Calculated properties

| Formula | Space group | System | Theory | Remark | Result | observed |
|---|---|---|---|---|---|---|
| SnTiO3 | P21/m | -1.2% biaxial strain in the (010) plane | DSH | - | calculated E_gap 3.59 eV | unstrained SnTiO3 (R-3): band gap 1.82 eV (powder, diffuse reflectance) |
| Ge5Si | No. 156 | +1.6% uniaxial strain along [0001], other dimensions held | r2SCAN0 | doubtful: the run may have ended in a false, metastable or unconverged electronic or spin state | calculated E_gap 1.66 eV | - |
| triclinic CaGe2O5 | - | +1% biaxial strain in the (100) plane | hybrid DFT (HSE06) | - | lowest zone-center optical phonon frequency (negative if imaginary) 90.86 cm^-1 | - |
| Br3INV | No. 2 | - | r2SCAN+D3(BJ) | doubtful: it relaxed to a cell whose proportions differ from the given one's by over 8% | electron effective mass m* 5.86 m₀ | - |